crystal & space group & system & functional & remark & result & experimental value \\
\hline
NaLiTa2S4 & P-3m1 & - & r²SCAN & - & lattice constant a 3.370 angstrom; lattice constant c 13.55 angstrom & - \\
cubic Al1 Li2 Rh1 & F$\bar{4}$3m & - & GGA-PBEsol & - & volume per atom 13.3 A^3/atom & volume 13.57 Å³/atom (diffraction) \\
monoclinic La1 O7 Si2 Y1 & C2 & - & r²SCAN & - & G$_{H}$ 47.63 GPa; polycrystalline Young's modulus (Hill) 127.5 GPa; ν (Hill average) 0.338; speed of sound (longitudinal, polycrystalline) 6.694 km/s; S-wave velocity of the polycrystalline material 3.309 km/s; elastic Debye temperature θ$_{D}$ 461.7 K & - \\
Nb3Ni2 & I4/mmm & neutral Ni vacancy, 25-atom cell & HSE06 & - & density of states N(E) averaged over approximately E$_{F}$ ± 0.4 eV 0.696 states/eV per atom & - \\
β-molybdenum disilicide & P6$_{2}$22 & - & MACE-MPA-0 (machine-learned potential) & - & formation energy -0.48 eV/atom & MoSi2 (I4/mmm): formation enthalpy -132 kJ/mol (298 K, Knudsen effusion) \\
tetragonal Cu1 Te4 Y5 & I4/m & - & LDA & - & density of states N(E) averaged over approximately E$_{F}$ ± 0.2 eV 0.480 states/eV per atom & - \\
rhombohedral ordered MgGa$_{0.5}$In$_{1.5}$O$_{4}$ & R3m & - & BEEF-vdW & - & photon energy at which the absorption coefficient reaches 10 μm⁻¹ 3.488 eV; spectral reflectance at 589 nm 13.31 %; real refractive index (589 nm) 2.147; extinction coefficient at 589 nm 0.057; real refractive index (193 nm) 2.005; extinction coefficient at 193 nm 0.636 & - \\
monoclinic lanthanum diselenide & P2$_{1}$/c & substitutional S on the Se site (next to 1 Se), site fraction 1/16 & GGA-PBEsol & - & theoretical E$_{LUMO}$ − E$_{HOMO}$ 0.077 eV & - \\
tavorite-type HFeSO$_{5}$ & - & neutral missing O atom (site 2 of 3), 32 atoms per supercell & GGA-PBEsol & not the ground state; doubtful: the moment doesn't fit the electron count, so bands are partly filled on this k-mesh & density of states N(E) averaged over approximately E$_{F}$ ± 0.4 eV 0.332 states/eV per atom; spin polarization near E$_{F}$ -68.18 %; total spin magnetic moment of the cell 19.59 μ_B; maximum local spin moment 3.898 μ_B & - \\
trigonal Cd1 O6 Te1 Ti1 & P312 & neutral missing O atom, 27 atoms per supercell & HSE06 & - & theoretical widest DOS gap near the Fermi level E$_{F}$ 3.093 eV; theoretical E$_{LUMO}$ − E$_{HOMO}$ 3.093 eV & - \\
Ge3Si & P3m1 & B substituting for Si (site 1 of 4), 1 in 12 & LDA & doubtful: it includes the strain energy of another functional's geometry & substitutional energy 0.98 eV & - \\
tetragonal Ag4 Ca5 Pd1 & P4/mmm & (101) face, 14.1 Å thick layer & r²SCAN+D3(BJ) & - & density of states N(E) averaged over approximately E$_{F}$ ± 0.2 eV 0.533 states/eV per atom & - \\
CaLa2InO & P2/m & Al substituting for In, 1 in 6 & GGA-PBEsol & - & density of states N(E) averaged over approximately E$_{F}$ ± 0.4 eV 0.578 states/eV per atom & - \\
orthorhombic chromium antimony trisulfide & Pnma & (001) face, 18.8 Å thick layer & HSE06 & - & γ$_{surf}$ 0.10 J m⁻² & - \\
C15 NbCr2 & Fd-3m & Ir substituting for Nb, 1 in 8 & SOGGA & - & density of states N(E) averaged over approximately E$_{F}$ ± 0.4 eV 1.117 states/eV per atom & - \\
tetragonal Co3 Cu1 & P4/mmm & (110) face, 7.0 Å thick layer & PET-OMat-S (machine-learned potential) & - & γ$_{surf}$ 2.28 J m⁻² & - \\